Computed values

With r2SCAN-L, we obtain for CaMgAu4 [F-43m] an atomic volume of 21 Å3/atom.

With r²SCAN, we obtain for Ag2MgGeSe3Te [Cm] an atomic volume of 27 Å3/atom.

Calculations on Nb5Se4 [I4/m] with r²SCAN yield an atomic volume of 19 Å3/atom.

Calculations on Cu3Co4Ni5 [Pmm2] with EAM (force field) yield an atomic volume of 11 Å3/atom.

Calculations on Ta5Nb5Mn2 [Pmm2] (Pmm2 order with 34% unlike pairs) with MACE-MPA-0 (machine-learned potential) yield an atomic volume of 17 Å3/atom.

With GGA-PBEsol, we obtain for BaScSiF [P4/nmm] an atomic volume of 24 Å3/atom.

With r²SCAN, we obtain for BaCa3Pt6Cu2 [R3m] an atomic volume of 19 Å3/atom.

Calculations on AuS2I [C222_1] with rev-vdW-DF2 yield an atomic volume of 29 Å3/atom.

With HSE, we obtain for Zr4Rh4SbAs3 [P-43m] (-2.25% uniaxial deformation along [001]) an atomic volume of 19 Å3/atom.

As measured, unstrained Ti6O (P-31m) has a volume of 15.43 Å³/atom (diffraction). Calculations on Ti6O [P-31m] (-2.4% biaxial strain parallel to (11-20)) with HSE yield an atomic volume of 15 Å3/atom.

Calculations on TlAgMnSnI6 [R3] with GGA-PBEsol yield an atomic volume of 36 Å3/atom.

With PET-OMat-S (machine-learned potential), we obtain for HfPdHg2 [P4/mmm] an atomic volume of 20 Å3/atom.

Calculations on NiRu7 [Fm-3m] with SevenNet-0 (machine-learned potential) yield an atomic volume of 14 Å3/atom.

Calculations on Sm2Ir3PdSi4 [P-4m2] with GGA-PBEsol yield an atomic volume of 17 Å3/atom.

With HSE, we obtain for TaAl2 [Fddd] an atomic volume of 17 Å3/atom.

With SevenNet-l3i5 (machine-learned potential), we obtain for CsY2H7 [Cmmm] an atomic volume of 17 Å3/atom.